DFT results

| compound | space group | case | method | remark | theoretical band gap [eV] | measured |
|---|---|---|---|---|---|---|
| PbSnCdSe3 | I4mm, #107 | - | GGA-PBE | - | 0.00 | - |
| In2AlAs3 | P3m1, #156 | in the In2GaAs3 lattice | r²SCAN | - | 0.71 | - |
| MnRhLi2 | Fm-3m, #225 | at 3 GPa | LDA (VWN) | - | 0.00 | - |
| Hf4Ti4Si5 | Cmmm, #65 | +1.5% isotropic strain within the (001) plane | WC | - | 0.00 | - |
| ordered SnGe1.5Si0.5N4 | Pm, #6 | +1% isotropic strain within the (001) plane | PBE0@PBE | - | 3.10 | - |
| Ga4Al3PAs6 | R3m, #160 | at 6 GPa | PBE+D4 | - | 1.10 | - |
| MgZn2S3 | Imm2 | - | HSE06@PBE | - | 3.69 | - |
| 3R-calcium disilicide | R-3m, #166 | -1.2% isotropic strain within the (0001) plane | GGA-PBE | - | 0.00 | unstrained CaSi2 (3-layer polytype, R-3m): band gap = 0 eV (metallic, no gap) |
| Fe3PdPt3Ni5 | Pmmm | - | GGA-PBEsol | - | 0.00 | - |
| CoPd | P3m1, #156 | under uniaxial strain of +1.5% in the [1-100] direction | GGA-PBEsol | - | 0.00 | unstrained Pd0.5Co0.5 (alloy): band gap = 0 eV (metallic, no gap) |
| VFeP2S6 | C2, #5 | at 2 GPa | HSE06 | doubtful: the step to a band edge, which was taken from another method's bands, may not hold here | 2.17 | - |
| BaZn2F6 | P-3m1, #164 | - | r²SCAN | - | 4.44 | - |